Simulation summary

crystal; space group; functional; average volume per atom [A^3/atom]; experimental value
anatase TiO₂; -; SevenNet-0+D3(BJ) (machine-learned potential); 11.5; volume 11.17 Å³/atom (diffraction)
YIn₂AlN₄; No. 6; DFT (PBEsol); 14.6; -